DFT results

orthorhombic PdS2 [Pbca] (-1.5% biaxial strain in the (001) plane) was studied in rev-vdW-DF2, where its lattice parameter a equals 5.433 Å, its cell parameter along the b axis equals 5.507 Å, its unit-cell parameter c equals 7.605 Å, its crystallographic density D_x equals 4.978 g/cc, its average nearest-neighbour interatomic distance equals 2.176 Å and its shortest center-to-vertex distance in the S coordination polyhedron equals 2.103 Å. In the lab, PdS2 (Pbca) shows a = 5.46, b = 5.541, c = 7.531 Å (powder, on the paper's own axes). In the lab, unstrained PdS2 (Pbca) shows a density of 4.75 g/cm³. Within DFT-PBE, ZrNbCu2 [Pmma] is found to have a formation energy from the elements of 0.04 eV per atom. HfZrTiO6 [P3m1] was studied in DFT-PBE, where its CBM effective mass equals 2.02 m₀. Within DFT-PBE, WMn [Cmmm] is found to have a lattice parameter a of 3.137 Å, a cell parameter along the b axis of 4.318 Å, a unit-cell parameter c of 4.105 Å, a crystallographic density D_x of 14.26 g/cc, an average nearest-neighbour interatomic distance of 2.583 Å and a shortest interatomic distance involving W of 2.583 Å. Within DFT-PBEsol, TaMnB4 [R3m, rhombohedral] (+1% equibiaxial strain in (0001)) is found to have a total magnetic moment per atom of 0.22 Bohr magnetons per atom. Ga2PAs [P3m1] was studied in PET-OMAD-S (machine-learned potential), where its second-order elastic constant C44 equals 32.77 GPa, its ν_VRH equals 0.260, its Vickers hardness (empirical model) equals 6.061 GPa, its longitudinal sound velocity v_l (polycrystalline) equals 5.093 km s⁻¹, its shear sound speed (polycrystalline) equals 2.902 km s⁻¹ and its Debye temperature derived from elastic moduli equals 346.0 K. TiS [P6_3/mmc, hexagonal] (+0.75% equibiaxial strain in (0001)) was studied in PET-OMAD-S (machine-learned potential), where its strain energy equals 0.996 meV atom⁻¹ and its average in-plane stress (tensile positive) equals 1.457 GPa. KAgBr2 [P-3m1, trigonal] was studied in PET-MAD-S 1.6 (machine-learned potential), where its formation energy from the elements equals -1.28 eV per atom. AlBN2 [C2/m, monoclinic] was studied in vdW-DF-C09 (remark: doubtful: it relaxed to a cell whose proportions differ from the given one's by over 8%), where its mean atomic volume equals 10.3 Å³/atom. WMo3N4 [P-3m1] was studied in PET-OMAD-S (machine-learned potential), where its mean atomic volume equals 9.9 Å³/atom. Within GLLB-SC, SnSiC2 [P3m1] is found to have a m_h* (harmonic average over directions) of 0.512 m₀. TiTaMo4 [P2/m, monoclinic] (-1.5% equibiaxial strain in (001)) was studied in EAM (force field), where its mean atomic volume equals 16.0 Å³/atom. Within SevenNet-0 (machine-learned potential), ScFe3Mn3Sn6 [P6mm] (-0.75% biaxial strain in the (0001) plane) is found to have a strain energy of 1.083 meV atom⁻¹ and an average in-plane stress (tensile positive) of -1.338 GPa. Within GLLB-SC, PbTi2SnO6 [P4/mmm] (at 6 GPa) is found to have a theoretical direct band gap of 2.296 eV. Within DFT-r2SCAN, RuCoSi4 [P4/mmm] (at 16 GPa) is found to have a density of states N(E) averaged over approximately E_F ± 0.2 eV of 0.319 states/eV per atom. SnReTe4 [P2/m, monoclinic] was studied in DFT-PBE (remark: doubtful: it includes the strain energy of another functional's geometry), where its formation energy from the elements equals 0.07 eV per atom.